First-principles data

When Ag2 Al1 O4 Sc1 (space group P-6m2) is calculated with PBE (remark: doubtful), the hole eff. mass (directional harmonic avg.) is 1.641 m₀. When Br1 I1 O2 Sb2 (space group P4mm) is calculated with MACE-MPA-0+D3(BJ) (machine-learned potential) (remark: without LO-TO splitting), the highest phonon wavenumber at q = 0 (without LO–TO splitting) is 433 cm-1. When Co1 Ni1 Si4 (space group R-3m) (under an applied pressure of 2.5 GPa) is calculated with PBEsol, the lattice constant a is 3.753 Å, the lattice parameter c is 18.43 Å, the calculated density is 5.098 g/cm^3, the nearest-neighbor distance averaged over all atoms is 2.281 Å and the average distance from the Co site to its 8 nearest neighbors is 2.283 Å. We ran PET-OMat-S (machine-learned potential) on Cu9In2Sn (space group P-3m1) and found that its c44 is 27.13 GPa, its ν_VRH is 0.366, its polycrystalline longitudinal sound velocity is 4.110 km s⁻¹, its polycrystalline transverse sound velocity is 1.891 km s⁻¹ and its Debye temperature from elastic constants is 261.0 K. When W3MoO12 (space group Amm2) (-2% uniaxial strain along [100]) is calculated with HSE06@PBE, the theoretical energy gap is 1.98 eV. When Al1 As2 Ga5 P4 (space group Cm) is calculated with PET-OMat-S+D3(BJ) (machine-learned potential), the ΔHf is -0.39 eV per atom. When Mg3InGaO6 (space group R3m) is calculated with PBEsol, the lattice constant a is 3.327 Å, the lattice parameter c is 40.64 Å, the calculated density is 4.520 g/cm^3 and the nearest-neighbor distance averaged over all atoms is 1.973 Å. We ran LDA on Al3 Ta1 Ti2 (space group Pmmm) and found that its electronic density of states near the Fermi level (within about 0.2 eV) is 0.655 states/eV per atom. When rock salt ScN is calculated with BLYP, the cell volume per atom is 11.9 Å^3/atom. Experimentally, ScN (Fm-3m) has a volume of 10.94 Å³/atom (diffraction). When Au3 Cu3 Sn2 (space group Amm2) is calculated with PET-OMAD-S (machine-learned potential), the cell volume per atom is 16.6 Å^3/atom. When Al2 O6 Pb1 Ti1 (space group P4/mmm) is calculated with r²SCAN, the ΔHf is -2.47 eV per atom. When C1 N1 Ta1 W1 (space group Pmm2) (+3% [001] uniaxial strain) is calculated with PET-OMat-S (machine-learned potential), the cell volume per atom is 11.0 Å^3/atom.